Calculated properties

Nb5Pt (C2/m) | HSE | energy of formation -0.31 eV/atom
ZrBaO3 (I4/mcm), -3% biaxial strain in the (001) plane | GGA-PBEsol (remark: without LO-TO splitting) | top optical phonon 821 cm-1; vs observed: unstrained ZrBaO3 (cubic perovskite, Pm-3m): highest zone-centre phonon = 516 cm⁻¹ (single crystal, infrared reflectivity with Kramers-Kronig analysis)